Calculations on hexagonal PdPtGe (#186) with HISS yield a volume per atom of 16 Å³ per atom.
With PET-OMAD-S (machine-learned potential), we obtain for rhombohedral Cd8S6SeTe (#160) (-2% axial strain in the [0001] direction) (remark: without LO-TO splitting) a highest Γ-point phonon frequency of 296 cm^-1.
Calculations on trigonal RuCoPbO6 (#149) (at a pressure of 8 GPa) with HSE06 yield a magnetization M of 0.3 μ_B/atom.
With PBEsol, we obtain for tetragonal LaNi2P2 (#139) an e-ph resistivity at room temperature (I ∥ ab) of 28.14 micro-ohm cm, an e-ph resistivity at room temperature (I ∥ c) of 17.24 micro-ohm cm, an electron-phonon coupling constant λ of 0.337 and a 300 K electron mean free path of 7.699 nm. Experimentally, it has a resistivity of 152 μΩ cm (polycrystal, 300 K, four-probe ac).
Calculations on monoclinic Li2AgGa3O6 (#12) with PBEsol yield a formation energy per atom of -1.7 eV/atom.
With r²SCAN+rVV10, we obtain for HgCd3STe3 (P3m1) a volume per atom of 32 Å³ per atom.
With optPBE-vdW, we obtain for LaYPtZn (Amm2) a density of states within about 0.2 eV of the Fermi energy of 0.967 states/eV per atom and a mean carrier speed at the Fermi energy of 2.884 10⁵ m/s.
Calculations on tetragonal Mg5Pd (#123) with LDA yield a lowest zone-centre optic mode frequency (negative when imaginary) of 85.58 cm^-1.